formula, space group, system, functional, remark, result, lab value
β-Si₃N₄, "P6₃/m, no. 176", "vanadium atom occupying a Si lattice site, 1 out of 12", DFT (PBEsol), -, net spin magnetic moment per cell 0.999 Bohr magnetons, -
AlB2-type YB₂, "P6/mmm, no. 191", -, DFT (PBEsol), -, volume per atom 11.8 A^3/atom, volume = 11.98 Å³/atom (diffraction)
marcasite-type OsP2, Pnnm, "(010) surface, 17.7 Å film", DFT (r2SCAN), -, CBM depth below vacuum 4.87 eV, -
(001) Al₂Ge₂O₇ surface, "C2/c, no. 15", 4.6 Å thick, DFT (PBEsol), -, surface formation energy 1.44 J m-2, -
(112̄0) CuPt-ordered InGaSb₂ surface, -, 6.7 Å thick, DFT (PBEsol), -, surface formation energy 0.49 J m-2, -
rock-salt YAs, -, -, DFT (r2SCAN), -, volume per atom 24.7 A^3/atom, volume = 24.21 Å³/atom (diffraction)
Sn, -, "(110)-oriented film, ~12 Å thick, outermost Sn replaced by Ge", DFT (LDA), -, electronic density of states near the Fermi level (within about 0.2 eV) 0.700 states/eV per atom, -
(110) Fe₂Co₃Al surface, "P4/mmm, no. 123", 6.1 Å thick, DFT (PBE), doubtful, electronic density of states near the Fermi level (within about 0.2 eV) 0.742 states/eV per atom; DOS spin polarization near E_F -49.91 %, -
Fe₅Co₄Pd, "P4/mmm, no. 123", "Ru atom occupying a Co lattice site (8-fold site), 25% Ru substitution", SCAN, doubtful: it relaxed to a cell whose proportions differ from the given one's by over 8%, electronic density of states near the Fermi level (within about 0.4 eV) 0.683 states/eV per atom; DOS spin polarization near E_F -35.68 %; net spin magnetic moment per cell 22.04 Bohr magnetons; largest single-site spin moment (m_max) 3.146 Bohr magnetons, -
SiGeN2O, P21, -, DFT (r2SCAN), -, Debye temperature derived from elastic moduli 654.4 K, -
PtGe2, Pnnm, "(010) surface, 6.2 Å film", DFT (PBEsol), -, average nearest-neighbor distance 2.468 Å; vertical distance between the film's topmost and bottommost nuclei 4.641 Å; minimum interatomic distance 2.467 Å, -
(111) CaF2-type CoSi₂ surface, -, 12.2 Å thick, WC, doubtful: it includes the strain energy of another functional's geometry, surface formation energy 1.71 J m-2, -
MgCdI₄, -, "neutral Mg-on-Cd antisite in a sheet, 36-atom cell, chemical potentials of the pure elements", DFT (PBEsol), -, energy of formation -1.53 eV, -
Al₂TaNbN₄O₂, "P1, no. 1", "Si atom occupying a N lattice site (site 3 of 4), 1 out of 12", SCAN, doubtful: it includes the strain energy of another functional's geometry, ΔE_sub 5.46 eV, -
KRbSr₂Cl₆, "Cmmm, no. 65", -, PET-MAD-S 1.6 (machine-learned potential), -, Debye temperature derived from elastic moduli 207.8 K, -
Pb₅S₄Se, "R3̄m, no. 166", -, DFT (LDA), doubtful: the gap is so narrow that the bands may be inverted, hole effective mass (harmonic mean over directions) 0.096 m0, -
InGaTe₅, "I4̄, no. 82", -, DFT (PBE), -, calculated minimum direct band gap 1.095 eV, -
(100) K₂HgO₂ surface, "I4/mmm, no. 139", 7.8 Å thick, DFT (LDA), -, calculated minimum direct band gap 1.428 eV, -
Zr₂CN, "Pmmm, no. 47", "O atom occupying a N lattice site, +3% biaxial strain in the (100) plane (cubic {110}), 1 in 8 substituted", DFT (LDA), doubtful: it includes the strain energy of another functional's geometry, ΔE_sub -1.67 eV, -
ZrBeSi, Cmcm, "neutral Be-on-Si antisite, under +0.75% of biaxial strain in the (10-10) plane (on the ordered crystal's own axes), 24-atom cell, from the pure elements", PET-OMat-S+D3(BJ) (machine-learned potential), -, energy of formation 1.59 eV, -
Al2Cu, C2/m, "(100) surface, 13.4 Å film", PBEsol+D3, doubtful: it includes the strain energy of another functional's geometry, surface formation energy 1.38 J m-2, -
TiMoCN, "P3m1, no. 156", "B atom occupying a C lattice site (site 2 of 2), 1 out of 8", DFT (PBEsol), -, electronic density of states near the Fermi level (within about 0.4 eV) 0.507 states/eV per atom, -
Al₅P₄As, "I4̄, no. 82", "neutral Al self-interstitial, 40-atom cell, chemical potentials of the pure elements", SCAN, doubtful: it includes the strain energy of another functional's geometry, energy of formation 4.37 eV, -
In₅BN₄P₂, "P3m1, no. 156", "Si atom occupying an In lattice site (site 1 of 5), 1 out of 15", DFT (PBEsol), -, length of lattice vector a 3.517 Å; cell parameter along the c axis 17.80 Å; average distance from the dopant site to its 3 nearest neighbors 1.793 Å; relative variation of the volume per atom -1.979 %, -